Calculated properties

Experimentally, undoped Bi2Te2Se (tetradymite, rhombohedral, R-3m) has a band gap of 0.26 eV (powder, 300 K, diffuse reflectance FT-IR). With vdW-DF-cx, we obtain for As substituting for Bi in tetradymite-type Bi2Te2Se [R-3m] (1 in 14) a theoretical largest gap near E_F of 0.291 eV and a theoretical electronic gap between occupied and empty levels of 0.291 eV.